Simulation summary

According to r²SCAN, InGeP (R3m) has a volume per atom of 23.2 Å³/atom. At the PET-OMat-S (machine-learned potential) level, TaWV₂C₄ (C2/m) shows a volume per atom of 10.0 Å³/atom. At the r²SCAN level, Ta5Mn3 (P4/mmm) (+0.75% uniaxial strain along [001]) shows a volume per atom of 15.2 Å³/atom. According to PET-OMat-S (machine-learned potential), ScPdGa (P6̄2m) has a volume per atom of 17.6 Å³/atom. At the rev-vdW-DF2 level, cubic perovskite lanthanum ferrite (remark: doubtful) shows a volume per atom of 11.3 Å³/atom. Experiment gives LaFeO3 (Pnma) a volume of 12.14 Å³/atom (275 K, diffraction). According to PET-OMat-S (machine-learned potential), Ti₃Se₄ (C2/m) has a volume per atom of 19.8 Å³/atom. According to r²SCAN, pyrite-type lead dioxide (biaxially strained by -1% in the (001) plane) has a volume per atom of 12.8 Å³/atom. Experimentally, unstrained PbO2 (P42/mnm) has a volume of 13.88 Å³/atom (diffraction). According to r²SCAN, Mg₄WTe₃O₁₆ (C2) (biaxially strained by -1% in the (001) plane) has a volume per atom of 10.8 Å³/atom. At the HSE06 level, Ba₂Ga₃Al₄Ge (P4̄m2) (biaxially strained by +1.5% in the (001) plane) shows a volume per atom of 23.3 Å³/atom. At the PET-OMAD-S (machine-learned potential) level, Sr2Bi2O2Se3 (C2/m) (at 4 GPa) shows a volume per atom of 22.1 Å³/atom. As measured, Sr2Bi2O2Se3 (P21/c) at ambient pressure has a volume of 24.33 Å³/atom (295 K, diffraction). At the LDA level, HfSn4S4Se6 (P3m1) shows a volume per atom of 23.2 Å³/atom. According to HSE06, Y₂Cr₂C₃ (C2/m) (biaxially strained by -2% in the (001) plane) has a volume per atom of 12.8 Å³/atom.